First-principles data

zinc cyanamide [R-3m] by r2SCAN meta-GGA → volume 10.6 Å³/atom; vs experimental value: ZnCN2 (I-42d): volume = 13.16 Å³/atom (293 K, diffraction)
ordered TiIn0.5Ga0.5 [P4/mmm] by r2SCAN meta-GGA → volume 17.2 Å³/atom
In2AlAsSb2 [I-4m2] by DFT (PBEsol) → volume 30.6 Å³/atom
theta-tantalum nitride by HSE06 hybrid DFT → volume 10.7 Å³/atom; vs experimental value: volume = 10.78 Å³/atom (diffraction)